Crystal & Space group & Case & lab value & Functional & Remark & Result \\
\hline
GeBi$_{2}$Te$_{4}$ & R$\bar{3}$m & uniaxial [11$\bar{2}$0] strain of -3.6% & - & r2SCAN+rVV10 & - & hole eff. mass (directional harmonic avg.) 0.182 m₀; E$_{strain}$ 8.413 meV/atom; axial stress under uniaxial loading (tensile positive) -2.314 GPa \\
CaAgPb$_{2}$ & P4/nmm & - & - & DFT-LDA & - & E$_{f}$ -0.3 eV atom⁻¹ \\
Mg2Cd2HgTe5 & Cm & - & - & r2SCAN meta-GGA & - & hole eff. mass (directional harmonic avg.) 0.297 m₀ \\
Hg$_{2}$Cd$_{3}$S$_{4}$Te & R3m & (10$\bar{1}$0)-plane biaxial strain: +1.5% & - & SOGGA & - & V/N 27 A^3/atom \\
AgHgSI & Pmma & +2.4% biaxial strain in the (001) plane & - & r2SCAN meta-GGA & - & average electron effective mass 0.26 m₀ \\
CoCuAl3 & I4mm & - & - & PET-OMat-S (machine-learned potential) & doubtful: it relaxed to a cell whose proportions differ from the given one's by over 8% & wavenumber of the lowest-lying optical phonon at the Brillouin zone centre (negative if imaginary) 136.2 1/cm \\
Cs4NiO4 & C2/m & - & - & HSE06 hybrid DFT & - & calculated bandgap 1.5 eV \\
Nb$_{4}$Al$_{2}$BC & P312 & - & - & r2SCAN meta-GGA & - & D(E) averaged from about 0.4 eV below to about 0.4 eV above E$_{F}$ 0.334 states/eV per atom \\
Ag$_{15}$P$_{4}$S$_{16}$Cl$_{3}$ & I$\bar{4}$3d & - & volume 21.49 Å³/atom (diffraction) & GGA-PBEsol & - & V/N 21 A^3/atom \\
Hf$_{3}$Co$_{6}$B$_{3}$Si$_{2}$Ge & Fmm2 & (001)-plane biaxial strain: -2.25% & - & HSE06 hybrid DFT & - & D(E) averaged from about 0.4 eV below to about 0.4 eV above E$_{F}$ 0.264 states/eV per atom; E$_{strain}$ 16.29 meV/atom; ⟨σ$_{∥}$⟩ (tension positive) -10.16 GPa \\
Al$_{2}$GeSe & I$\bar{4}$2d & - & - & r2SCAN meta-GGA & - & average electron effective mass 0.34 m₀ \\
Ta$_{11}$NbCr$_{4}$ & Pm$\bar{3}$m & uniaxial [111] strain of +2% & - & GGA-PBEsol & - & calculated bandgap 0.0 eV \\
ZrPt$_{2}$S$_{2}$Se$_{4}$ & P3m1 & - & - & rev-vdW-DF2 & - & D(E) averaged from about 0.2 eV below to about 0.2 eV above E$_{F}$ 0.115 states/eV per atom \\
Pt$_{2}$SnGeSe$_{2}$ & P2$_{1}$ & (001)-plane biaxial strain: -4.5% & - & GGA-PBEsol & - & E$_{strain}$ 73.03 meV/atom; ⟨σ$_{∥}$⟩ (tension positive) -13.96 GPa \\
TiTa$_{4}$Cr$_{5}$ & P4/mmm & - & - & r2SCAN-L & - & D(E) averaged from about 0.2 eV below to about 0.2 eV above E$_{F}$ 1.331 states/eV per atom \\
In4SiO8 & C2/m & on the lattice of Y4SiO8 & - & GGA-PBEsol & doubtful & hole eff. mass (directional harmonic avg.) 5.299 m₀ \\
orthopyroxene magnesium metagermanate & - & (001)-plane biaxial strain: -0.75% & unstrained MgGeO3 (Pbca): highest zone-centre phonon 903 cm⁻¹ (powder, micro-Raman spectroscopy) & rigid-ion Morse (force field) & without LO-TO splitting & highest-frequency Γ mode without LO–TO splitting 1033 1/cm \\
Ge2W2S3Se5 & P3m1 & - & - & r2SCAN+rVV10 & - & V/N 21 A^3/atom \\
Li$_{3}$Sc$_{3}$Pd$_{2}$PtSi$_{3}$ & Imm2 & - & - & GAM & - & E$_{f}$ -0.5 eV atom⁻¹ \\
TaRuCo$_{2}$ & P4/mmm & uniaxial [100] strain of -1.2% & - & DFT-LDA & - & V/N 12 A^3/atom \\
TaAg$_{2}$Al$_{2}$Ge & I4/mmm & - & - & HISS+SOC & - & V/N 17 A^3/atom \\
Rb2GeBr3Cl2I & Cm & Cm order with 50% unlike pairs & - & r2SCAN meta-GGA & - & median energy of optical transitions 7.771 eV \\
Ba$_{2}$RuN$_{2}$ & I4/mmm & - & - & r2SCAN meta-GGA & - & V/N 23 A^3/atom \\
Co3CuAl4 & P2/m & - & - & r2SCAN meta-GGA & - & cell parameter a 4.059 Å; lattice parameter b 2.801 Å; lattice parameter c 8.416 Å; density 6.102 g/cm3; average nearest-neighbor distance 2.438 Å; β (conventional cell) 97.90 deg \\